Within PET-OMat-S (machine-learned potential), TiCo (space group Pm-3m) (+0.75% biaxial strain in the (001) plane) is found to have a lowest optical phonon frequency at Γ (imaginary shown as negative) of 214.3 cm⁻¹. Within GFN1-xTB (tight binding), GeSi3C3Sn (space group P3m1) (at 9 GPa) is found to have a volume of 13.3 Å3/atom. Ge2SiN4 (space group No. 9) ((010) plane strained biaxially by -3%) was studied in DFT (PBE), where its m_e* equals 0.32 m_0. Sr2MnCoO6 (space group No. 123) ((110) plane strained biaxially by -1%) was studied in PET-OMat-S (machine-learned potential), where its volume equals 11.5 Å3/atom. SnSi4Ge5 (space group Cm) was studied in PET-OMat-S (machine-learned potential), where its lowest optical phonon frequency at Γ (imaginary shown as negative) equals 56.54 cm⁻¹. Within HSE06@PBE, ordered Ge0.5Si2.5N4 (space group No. 6) ((001)-plane biaxial strain: -2.4%, cell clamped out of plane) is found to have a computed energy band gap of 5.82 eV. Within DFT-LDA, MnAlF5 (space group No. 63) (spin polarisation off) (remark: doubtful: it includes the strain energy of another functional's geometry) is found to have an energy difference ΔE with respect to the ferromagnetically initialised state of 3321 meV per Mn atom. Within rVV10, W2S3Se (space group P-3m1) (P-3m1 order with 5% unlike pairs) (remark: doubtful: it includes the strain energy of another functional's geometry) is found to have a formation enthalpy of -0.76 eV/atom. A 2D form of Re3Te2Se2Br (biaxial strain ε_∥ = +1%) was studied in DFT (PBEsol), where its computed energy band gap equals 0.95 eV. Measurements on unstrained ZnS (4H, P63mc) find a band gap of 3.85 eV. Within HSE06@PBE, 4H-zinc(II) sulfide (space group No. 186) ((0001)-plane biaxial strain: +3.6%, cell clamped out of plane) is found to have a computed min. direct gap of 2.770 eV. When unstrained LiTaO3 (R3c) is measured, the band gap is 4.7 eV. Within DFT-LDA, LiNbO3-type lithium tantalate ((11-20)-plane biaxial strain: +2.4%, cell clamped out of plane) is found to have a computed energy band gap of 3.55 eV. Within GFN1-xTB (tight binding), a 2D form of ZrSe2 (zirconium diselenide) (+3% in-plane uniaxial strain perpendicular to the shortest lattice vector) is found to have a strain energy per atom of 5.262 meV per atom and a uniaxial stress (tension positive) of 1.278 N/m. Within DFT (PBE), ordered GaP0.75As0.25 (space group No. 38) is found to have a volume of 21.7 Å3/atom. As measured, SrS (Fm-3m) has a band gap of 4.1 eV. rock-salt strontium sulphide was studied in GW (G₀W₀@PBE), where its computed energy band gap equals 3.98 eV. When YN (Fm-3m) is measured, the smallest direct gap is 1.45 eV (powder, optical absorption edge). rock-salt yttrium mononitride (space group No. 225) was studied in DFT-LDA (remark: doubtful: the gap is so narrow that the bands may be crossed or inverted), where its computed min. direct gap equals 0.428 eV. InPS4 (space group No. 82) (+3% uniaxial deformation along [100]) was studied in RPBE, where its directionally averaged hole effective mass (harmonic mean) equals 1.038 m_0. SiAsI (space group P3m1) was studied in DFT-LDA, where its computed energy band gap equals 0.00 eV. Within LAK, CoPd2Si6 (space group Immm) (at 2.5 GPa) is found to have a D(E) averaged from about 0.2 eV below to about 0.2 eV above E_F of 0.147 states/eV per atom. Mg2ScV (space group Pmmm) (spins ferromagnetic) was studied in DFT (PBE), where its v_L (polycrystal) equals 5.759 km/s, its transverse sound velocity v_t of the polycrystalline aggregate equals 3.196 km/s and its Debye temperature derived from elastic moduli equals 385.1 K. When Ga2O3 (C2/m) is measured, the volume is 10.44 Å³/atom (273 K, diffraction). Within GFN1-xTB (tight binding), alpha-gallia (space group No. 167) is found to have a volume of 10.4 Å3/atom. Within rSCAN, Au2CuInSn4 (space group Pmn21) (at 1.5 GPa) is found to have a D(E) averaged from about 0.4 eV below to about 0.4 eV above E_F of 0.367 states/eV per atom. Within PBE+U, Eu3TlAs3 (space group No. 62) is found to have a maximum spin magnetic moment on a single atom of 6.730 μ_B. Within PBE+U, Gd3TiCo (space group C2/m) is found to have a lattice constant a of 14.02 Å, a unit-cell edge length b of 3.708 Å, a unit-cell parameter c of 10.46 Å and a β angle of the conventional unit cell of 111.2 °. Y3In2Al3N8 (space group No. 8) was studied in DFT (PBE), where its computed min. direct gap equals 1.384 eV.